Computed values

AlB2N2P [No. 119] / DFT-PBEsol (remark: doubtful) / static ε_r: 11.4
GaAl2As3 [No. 21] / vdW-DF3-opt2 / electron band mass: 0.08 mₑ
NbRuIrCu [Pmmm] / DFT-r2SCAN / density: 13.15 g/cc / mean nearest-neighbour (NN) spacing: 2.669 Å / lattice constant a: 3.618 Å / lattice constant b: 3.923 Å / length of lattice vector c: 4.002 Å / average distance from the Cu site to its 12 nearest neighbors: 2.723 Å
Ca2HfZrSbP3 [Pm], -0.5% biaxial strain in the (001) plane / DFT-PBEsol (remark: without LO-TO splitting) / top zone-centre optical mode: 322 cm⁻¹
RuCu5 [R32] / DFT-r2SCAN / density of electronic states g(E) within roughly 0.2 eV on either side of the Fermi level: 0.765 states/eV per atom / direction-averaged Drude plasma frequency: 3.072 eV / ħω_p,ab: 3.304 eV / unscreened plasma frequency along c: 2.547 eV / ⟨ρλ⟩ (orientational average): 13.78 10⁻¹⁶ Ω m² / ρλ perpendicular to the c-axis: 12.27 10⁻¹⁶ Ω m²
2H-NbS2 [P63/mmc], -2.4% biaxial strain in the (0001) plane / r2SCAN+D3(BJ) / lowest q = 0 optical phonon frequency ν_opt (minus sign if imaginary): 34.42 cm⁻¹
MgLaAg2 [No. 166] / PET-OMAD-S (machine-learned potential) / lowest q = 0 optical phonon frequency ν_opt (minus sign if imaginary): 83.59 cm⁻¹
Na2ZnSnSeTe3 [Cm] / MACE-MPA-0 (machine-learned potential) / lowest q = 0 optical phonon frequency ν_opt (minus sign if imaginary): 36.72 cm⁻¹
ZnAlAsS [No. 160], under biaxial strain of +2% in the (10-10) plane / DFT-r2SCAN / length of lattice vector c: 19.45 Å / density: 3.790 g/cc / mean nearest-neighbour (NN) spacing: 2.376 Å / minimum first-shell distance around Al: 2.333 Å / maximum first-shell bond length around aluminum: 2.434 Å / strain perpendicular to the (10-10) plane: -1.335 %
Mg3ZnS4 [Cmmm] / DFT-HSE06 / calculated energy gap: 2.27 eV
ZnIn3AsS4 [No. 1] / PET-OMAD-S (machine-learned potential) / lowest q = 0 optical phonon frequency ν_opt (minus sign if imaginary): 65.61 cm⁻¹
LaBiAl2O6 [No. 146], +3% (0001) biaxial strain, out-of-plane dimension fixed / DFT-PBEsol / E_strain: 26.15 meV/atom / ⟨σ_∥⟩ (tension positive): 12.06 GPa
WNi3In2 [No. 123], using the WNi3Mg2 cell parameters / DFT-r2SCAN / density of electronic states g(E) within roughly 0.2 eV on either side of the Fermi level: 0.632 states/eV per atom
KSnBr3 [No. 161] / DFT-HSE06 / elastic stiffness c33: 4.95 GPa / elastic stiffness c44: 3.16 GPa / highest Gamma-point phonon wavenumber of the calculated cell: 178.9 cm⁻¹ / Voigt-Reuss-Hill Poisson ratio ν_VRH: 0.249 / polycrystalline longitudinal elastic wave velocity v_l: 1.554 km/s / aggregate shear-wave velocity V_S: 0.898 km/s
ordered Cs0.75Na0.25Au [No. 221] / DFT-PBEsol (remark: without LO-TO splitting) / top zone-centre optical mode: 73 cm⁻¹
MoP2 [No. 36], +2% (100) biaxial strain, out-of-plane dimension fixed / r2SCAN+rVV10 / calculated energy gap: 0.00 eV; vs observed: unstrained MoP2 (orthorhombic Cmc21): band gap = 0 eV (metallic, no gap)
La5YAu4Cd2 [No. 107] / DFT-PBEsol / density of electronic states g(E) within roughly 0.4 eV on either side of the Fermi level: 0.936 states/eV per atom / polycrystalline shear modulus in the Voigt-Reuss-Hill approximation: 18.31 GPa / VRH Young's modulus: 50.31 GPa / elastic stiffness c11: 101.8 GPa / elastic stiffness c12: 43.92 GPa / elastic stiffness c13: 57.52 GPa
Ca2LaTaSe6 [No. 148] / PET-OMat-S (machine-learned potential) / elastic stiffness c44: 31.19 GPa / Voigt-Reuss-Hill Poisson ratio ν_VRH: 0.281 / polycrystalline longitudinal elastic wave velocity v_l: 4.121 km/s / aggregate shear-wave velocity V_S: 2.276 km/s / θ_D^el: 245.2 K
MgHf3N4 [No. 221] / DFT-PBEsol (remark: without LO-TO splitting) / top zone-centre optical mode: 543 cm⁻¹
TiAl3-type TaNi3 / SCAN / atomic volume: 11.8 Å³ per atom; vs observed: volume = 12.26 Å³/atom (diffraction)
Hf4AuN2S [No. 187] / PET-OMat-S (machine-learned potential) / atomic volume: 15.2 Å³ per atom
RuPdP [No. 216] / SCAN / density of electronic states g(E) within roughly 0.2 eV on either side of the Fermi level: 0.369 states/eV per atom / average Fermi velocity: 7.675 10⁵ m/s
Cu6SiO8 [F-43m] / DFT-r2SCAN / atomic volume: 14.3 Å³ per atom
LaInTe [No. 129] / DFT-r2SCAN / atomic volume: 31.4 Å³ per atom
ordered RbIn0.5Al0.5S2 [No. 10] / SevenNet-l3i5 (machine-learned potential) / lowest q = 0 optical phonon frequency ν_opt (minus sign if imaginary): 58.99 cm⁻¹
SiC [No. 156], under biaxial strain of +3% in the (11-20) plane / GW (G0W0 from HSE06) / calculated minimum vertical band gap: 4.042 eV; vs observed: unstrained SiC (3C, F-43m): smallest direct gap = 6.0 eV (298 K)
BeZnGe2As4 [No. 121] / DFT-PBEsol / elastic stiffness c44: 57.36 GPa / Voigt-Reuss-Hill Poisson ratio ν_VRH: 0.241 / polycrystalline longitudinal elastic wave velocity v_l: 5.057 km/s / aggregate shear-wave velocity V_S: 2.954 km/s / θ_D^el: 354.3 K
ScAlCl6 [No. 5] / TASK (remark: doubtful) / electron band mass: 5.30 mₑ
Ti3NbSi8 [No. 8] / vdW-DF (remark: doubtful: it includes the strain energy of another functional's geometry) / mixing enthalpy with respect to Cmcm NbSi2 and Cmcm TiSi2: -1.106 meV/atom
Cs2TiBr5I [No. 107], +1% (110) biaxial strain, out-of-plane dimension fixed / DFT-PBEsol (remark: doubtful) / static ε_r: 9.0
Na2ZrCl6 [No. 87] / G0W0+BSE / E_b (lowest direct exciton): 1.848 eV / photon energy of the first optically allowed exciton resonance: 4.644 eV / n(589 nm) with excitonic effects: 1.787
TaNb2Mo [Immm] / DFT-HSE06 (remark: doubtful: it includes the strain energy of another functional's geometry) / ΔE_f: -0.12 eV per atom